Calculated properties

| crystal | symmetry | case | method | remark | result | experimental value |
|---|---|---|---|---|---|---|
| Pb2HfSe4 | Pbam, no. 55 | - | HSE06+D3 | - | calculated direct band gap 1.46 eV; calculated density 8.12 g cm⁻³; formation energy ΔEcp relative to the most competing phases 49 meV per atom | - |
| BaAg2Te2 | I4/mmm | - | HSEsol | - | calculated direct band gap 1.28 eV; calculated density 7.16 g cm⁻³ | - |
| NaLuO2 | I4_1/amd, no. 141 | - | r²SCAN | - | calculated density 7.52 g cm⁻³; formation energy ΔEcp relative to the most competing phases 15 meV per atom; cohesive energy (E_coh) 5.82 eV atom⁻¹ | - |
| BiFe3O3(TeO3)3 | R3c, no. 161 | - | r²SCAN+U | - | heat of formation -1.38 eV atom⁻¹ | - |
| LiOH | P4/nmm, no. 129 | - | HSE | - | calculated direct band gap 5.97 eV | - |
| Al2SnTe4 | C2/c | - | r²SCAN+rVV10 | - | calculated density 5.07 g cm⁻³; formation energy ΔEcp relative to the most competing phases 37 meV per atom; cohesive energy (E_coh) 3.42 eV atom⁻¹ | - |
| TlTmTe2 | P63/mmc | - | r²SCAN+rVV10 | - | volume 33.2 A^3/atom | - |
| CdAlGeN3 | P21 | - | HSEsol | - | heat of formation -0.60 eV atom⁻¹ | - |
| NaCeMo2O8 | I-4 | - | r²SCAN | - | maximum local magnetic moment 0.94 μ_B; Js 0.07 T; E(lowest non-FM order) − E(FM) 0.0 meV per magnetic atom | - |
| half-Heusler LiMgBi | F-43m | - | r²SCAN | - | volume 25.9 A^3/atom | - |
| ordered Cs0.5Na0.5BeF3 | P2_1, no. 4 | - | r²SCAN | - | net spin moment 0.00 Bohr magnetons per atom | - |
| AlB3O6 | I41md | - | GGA-PBE | - | volume 38.8 A^3/atom | - |
| Sr2CuTiO5 | P4mm | double counting: following, kelvin: 600 | PBEsol+DMFT at 600 K | - | relative DMFT spectral weight of the magnetic ions at the poorer gap edge (taken as 0 for no gap or a gap set by a wide band) 0.0 % | - |
| Na3Cu4O8 | P-1, no. 2 | - | r²SCAN | - | volume 12.0 A^3/atom | - |
| MnF2 | Fd-3m | - | r²SCAN+U | - | transport spin polarization for the optimal current direction 0.0 %; largest altermagnetic band splitting 0.00 eV; average altermagnetic spin splitting 0.000 eV | - |
| Cr3VO6 | R3, no. 146 | - | r²SCAN+U | - | maximum local magnetic moment 2.41 μ_B; Js 0.12 T; E(lowest non-FM order) − E(FM) -31 meV per magnetic atom | - |
| MnFeO4 | I4_1md, no. 109 | transition: Curie | r²SCAN+U fit to orders | - | Curie–Weiss temperature ΘCW from exchange parameters fitted to magnetic orderings 254 K; width of the magnon spectrum from mapping the energies of magnetic orders onto a spin model 188 meV; magnon stiffness by total-energy mapping analysis 605 meV Å² | - |
| Mn3SbN | P-4m2 | - | r²SCAN | - | E(lowest non-FM order) − E(FM) -338 meV per magnetic atom | - |
| UGeN | Cmcm | - | GGA-PBE | - | volume 16.7 A^3/atom | - |
| CuPdO2 | Pmmm | - | GGA-PBE | - | heat of formation -0.51 eV atom⁻¹ | - |
| Cs2V4O11 | C2, no. 5 | - | r²SCAN+rVV10 | - | net spin moment 0.00 Bohr magnetons per atom | - |
| Fe2As | P2_1/c, no. 14 | - | r²SCAN | - | volume 13.9 A^3/atom | Fe2As (P4/nmm): volume 13.10 Å³/atom (diffraction) |
| Fe3(PO4)2Cl3 | P-1 | - | r²SCAN+U | - | calculated density 2.24 g cm⁻³; formation energy ΔEcp relative to the most competing phases 74 meV per atom | - |
| LiFeO2 | P-6m2, no. 187 | - | r²SCAN+U | - | calculated density 3.94 g cm⁻³; formation energy ΔEcp relative to the most competing phases 71 meV per atom | LiFeO2 (cubic, Fm-3m): density 4.368 g/cm³ (single crystal) |
| Y3Tl5 | Cmcm, no. 63 | - | r²SCAN | - | volume 26.7 A^3/atom | - |
| Na3V5O12 | C2/c, no. 15 | - | r²SCAN | the magnetic order is undecided | maximum local magnetic moment 1.34 μ_B; Js 0.17 T; E(lowest non-FM order) − E(FM) 0.0 meV per magnetic atom | - |
| Sr18Dy7Ga5O36 | P-3 | - | HSE | - | calculated density 6.34 g cm⁻³ | - |
| IrVO4 | Pmmm | - | r²SCAN | - | net spin moment 0.00 Bohr magnetons per atom | - |
| Bi2O2(SeO3) | Cm | - | r²SCAN+rVV10 | - | calculated density 8.12 g cm⁻³; formation energy ΔEcp relative to the most competing phases 43 meV per atom; cohesive energy (E_coh) 3.97 eV atom⁻¹ | - |
| Er4Y3Ir2Po2 | Imm2, no. 44 | - | r²SCAN | - | calculated density 9.65 g cm⁻³; formation energy ΔEcp relative to the most competing phases -1 meV per atom; D(EF) 0.65 per eV per atom | - |
| RbMnScF6 | Ima2, no. 46 | - | r²SCAN | - | heat of formation -3.54 eV atom⁻¹ | - |
| Y2WO6 | C2/m, no. 12 | - | r²SCAN | - | heat of formation -3.19 eV atom⁻¹ | Y2WO6 (P2/c): formation enthalpy -2929 kJ/mol, or -3.373 eV/atom |